r2SCAN predicts that Cu2OCl2 [Fddd] has a c-axis lattice parameter of 9.793 Å. When it is measured, a = 7.462, b = 9.603, c = 9.699 Å (diffraction, on the paper's own axes).
r2SCAN gives a neutral Mo vacancy (site 2 of 4) in CoMo15 [Pm-3m, #221] (32 atoms per supercell) (remark: doubtful) a net μ_spin per cell of 4.287 μ_B.
HSE06 predicts that an Al2AsBi(110) slab [I-42d, #122] (film 6.4 angstroms in thickness) has a CBM depth below vacuum of 4.70 eV.
r2SCAN+SOC predicts that MoWGeSi3 [P4/mmm, #123] has a density of states within about 0.4 eV of the Fermi energy of 0.122 states/eV per atom.
PBEsol predicts that a substitutional Zr impurity at the Ti site in CuNiWTi [P4mm, #99] (doped with 25% zirconium) (remark: doubtful: the average over energy may be far from the value at the Fermi level itself, and can even change the other way) has a density of states within about 0.4 eV of the Fermi energy of 0.886 states/eV per atom.
EAM (force field) gives Al2Fe3Ti [P4/mmm, #123] a lowest zone-center optical phonon frequency (negative if imaginary) of 114.9 1/cm.
MACE-MPA-0 (machine-learned potential) predicts that a neutral Si-on-C antisite defect (site 1 of 2) in Si8C7Ge [F-43m, #216] (vs. pure elements, 64 atoms/cell) has a ΔE_f of 2.15 eV.
r2SCAN predicts that Zr2S3 [C2/m, #12] has a density of states within about 0.4 eV of the Fermi energy of 0.415 states/eV per atom.
WC predicts that La4Ba2Sb3O2 [I4/mmm, #139] has a density of states within about 0.4 eV of the Fermi energy of 0.378 states/eV per atom.
r2SCAN gives InLa2 [Pnma, #62] (remark: doubtful: it includes the strain energy of another functional's geometry) a formation energy from the elements of -0.48 eV per atom.
HSE06 predicts that Y4SeS2 [R-3m, #166] has a density of states within about 0.4 eV of the Fermi energy of 0.428 states/eV per atom.
SG4 predicts that GaRh2CaGe [I4mm, #107] has a density of states within about 0.2 eV of the Fermi energy of 0.420 states/eV per atom.